We ran DFT-PBEsol on ordered Mg0.2Zn0.8S0.8Te0.2 [Imm2] and found that its volume is 21.5 Å³/atom.

When AsFCl2 [Cm] (at 1 GPa) is calculated with r²SCAN+D3(BJ) (remark: doubtful: it relaxed to a cell whose proportions differ from the given one's by over 8%), the volume is 23.5 Å³/atom.

We ran HSE06+D3 on Kr [Im-3m] and found that its volume is 55.5 Å³/atom.

When VSi2 [I4/mmm] is calculated with DFT-PBEsol, the volume is 12.5 Å³/atom. Experimentally, VSi2 (P6422) has a volume of 12.82 Å³/atom (diffraction).

When Zr2Nb2AlGa [P4mm] is calculated with MACE-MPA-0 (machine-learned potential), the volume is 19.5 Å³/atom.

We ran SCAN+rVV10 on HfTi3CrC5 [R3m] and found that its volume is 10.1 Å³/atom.

We ran DFT (r2SCAN) on Cr2Ru [Fd-3m] (at 1.5 GPa) and found that its volume is 12.0 Å³/atom.

We ran DFT (r2SCAN) on SrCrO2 [P4/mmm] and found that its volume is 13.6 Å³/atom.

When TaNbSe5 [C2/m] is calculated with MACE-MPA-0 (machine-learned potential), the volume is 28.3 Å³/atom.

We ran DFT-PBEsol on Nb7Co [Im-3m] and found that its volume is 16.5 Å³/atom.

When LaTiNi2Ge2 [P-3m1] (+2% biaxial strain in the (0001) plane) is calculated with PET-OMat-S (machine-learned potential), the volume is 18.0 Å³/atom.

When Ce2AsCl2I [P4mm] (+1% uniaxial strain along [001]) is calculated with DFT-PBEsol, the volume is 24.9 Å³/atom.

We ran PET-OMat-S (machine-learned potential) on PdTa2O6 [P42/mnm] and found that its volume is 12.4 Å³/atom.

We ran DFT-PBEsol on Pb6CdSTe6 [R3m] and found that its volume is 31.2 Å³/atom.

We ran PET-OMat-S (machine-learned potential) on PdNi3Au3In3 [P3m1] (-1.6% biaxial strain in the (0001) plane) and found that its volume is 17.5 Å³/atom.

We ran r²SCAN+rVV10 on Pd3SnSSe4 [P3m1] and found that its volume is 19.8 Å³/atom.

We ran DFT-PBEsol on Pt4NiAl2Co3 [Amm2] and found that its volume is 12.9 Å³/atom.

We ran CHGNet 0.3.0 (machine-learned potential) on Au2InGa2 [P63/mmc] (+3% uniaxial strain along [0001]) and found that its volume is 21.1 Å³/atom.

When Sr2Mo2CP2 [C2/m] is calculated with MACE-MPA-0 (machine-learned potential), the volume is 20.0 Å³/atom.

When Mg2RhAl3 [R-3m] (at 10 GPa) is calculated with DFT-PBEsol, the volume is 15.2 Å³/atom.

We ran vdW-DF-cx on ordered Cd0.5Zn0.5SnO2 [Imm2] and found that its volume is 16.8 Å³/atom.

We ran DFT (r2SCAN) on V4AgAuS8 [Cm] (at 3 GPa) and found that its volume is 18.3 Å³/atom.

We ran DFT (r2SCAN) on NiGe [C2/m] (+0.5% biaxial strain in the (001) plane) and found that its volume is 13.3 Å³/atom. Experimentally, unstrained NiGe (Pnma) has a volume of 13.40 Å³/atom (diffraction).

We ran DFT (r2SCAN) on cubic double perovskite Ba2FeMoO6 (-0.8% biaxial strain in the (110) plane) and found that its volume is 13.0 Å³/atom. When unstrained Ba2FeMoO6 (Fm-3m) is measured, the volume is 13.13 Å³/atom (diffraction).